First-principles data

When Ca2HfZrAs4 (P2/m) (on the lattice of Ca2HfZrP4) is calculated with HISS, the average DOS within approximately ±0.2 eV of the Fermi level is 0.074 states/eV per atom.

When ilmenite NiTiO3 (R-3) (-0.5% uniaxial strain along [0001]) is calculated with DFT-r2SCAN (remark: not the ground state), the total magnetic moment per atom is 0.40 μB per atom. Experimentally, unstrained NiTiO3 (R-3) has a saturation moment per atom of 0.446 μB (in a saturating field, 1.5 K, pulsed-field magnetisation).

We ran DFT-HSE06 on NbMoAs2 (P3m1) and found that its theoretical band-gap energy is 0.00 eV.

We ran M06-SX on InAlB2P4 (Pmm2) and found that its theoretical band-gap energy is 1.12 eV.

When Cu2SiS2Te (Imm2) (at 8 GPa) is calculated with DFT-r2SCAN, the lowest optical phonon frequency at Γ (imaginary shown as negative) is 63.56 cm⁻¹.

We ran DFT (LDA) on ordered Mg0.4Cd0.6S (I-4m2) and found that its mean atomic volume is 23.0 Å^3/atom.

When NaCuC2 (P4/mmm) is calculated with PET-MAD-S 1.6 (machine-learned potential), the heat of formation is 0.24 eV/atom.

We ran PET-OMAD-S (machine-learned potential) on AuAgSn (P4/nmm) and found that its elastic stiffness coefficient c44 is 18.39 GPa and its VRH Poisson's ratio is 0.444.

When alpha-MoTe2 (+2.25% uniaxial strain along [1-100], other dimensions held) is calculated with HSE12s, the theoretical smallest direct gap is 1.184 eV. Experimentally, unstrained MoTe2 (P63/mmc) has a smallest direct gap of 1.03 eV (room-temperature photoluminescence).

We ran DFT-PBEsol on MgSnF6 (Fm-3m) and found that its mean atomic volume is 15.5 Å^3/atom.

We ran DFT (LDA) on BaCa (Fd-3m) and found that its theoretical band-gap energy is 0.00 eV.

We ran DFT-PBEsol on Li2TiCrS4 (P2/m) and found that its bulk modulus B is 66 GPa.

When HfNb2Mn (Immm) is calculated with MACE-MPA-0 (machine-learned potential) (remark: without LO-TO splitting), the highest Γ-point phonon frequency is 223 cm⁻¹.

When HfMoTe4 (P2) is calculated with vdW-DF, the mean atomic volume is 31.3 Å^3/atom.

We ran mBEEF on ordered Hf0.5Zr0.5N (Pmma) and found that its average DOS within approximately ±0.2 eV of the Fermi level is 0.264 states/eV per atom.

We ran DFT-r2SCAN on ordered ZnS0.8Se0.2 (Imm2) and found that its theoretical band-gap energy is 2.37 eV.

We ran DFT-r2SCAN on AgTlSe2 (R-3m) (-1.2% biaxial strain in the (11-20) plane) and found that its lowest optical phonon frequency at Γ (imaginary shown as negative) is 42.19 cm⁻¹.

When CsIrSe2 (P63/mmc) is calculated with optB88-vdW, the mean atomic volume is 26.2 Å^3/atom.

When Ca2PtP (Amm2) is calculated with BEEF-vdW, the average DOS within approximately ±0.2 eV of the Fermi level is 0.693 states/eV per atom and the mean Fermi velocity ⟨vF⟩ is 2.588 10⁵ m/s.

When ordered CoSn0.25Ge1.75 (P-43m) is calculated with DFT-r2SCAN, the theoretical density is 7.827 g/cm^3, the mean nearest-neighbor separation is 2.431 angstrom, the cell parameter a is 5.678 angstrom, the average nearest-neighbor distance around Sn (CN = 4) is 2.543 angstrom and the average nearest-neighbor distance around Ge (CN = 4) is 2.448 angstrom.

We ran optB88-vdW on Mn2CoSn (F-43m) (+1.2% uniaxial strain along [111]) and found that its total magnetic moment per atom is 1.87 μB per atom. As measured, unstrained Mn2CoSn (F-43m) has a saturation moment per atom of 0.745 μB (polycrystal, 5 K, SQUID).

We ran DFT-HSE06 on TiCo2Al2 (I4/mmm) (at 6 GPa) (remark: doubtful: it relaxed to a cell whose proportions differ from the given one's by over 8%; without LO-TO splitting) and found that its highest Γ-point phonon frequency is 333 cm⁻¹.

When RuNO2F6 (Cmmm) (at 6 GPa) is calculated with r2SCAN+D3(BJ), the largest local magnetic moment (spin contribution) is 1.799 μ_B.

When TaNi5 (Cmmm) (-2.25% biaxial strain in the (001) plane) is calculated with EAM (force field) (remark: without LO-TO splitting), the highest Γ-point phonon frequency is 307 cm⁻¹.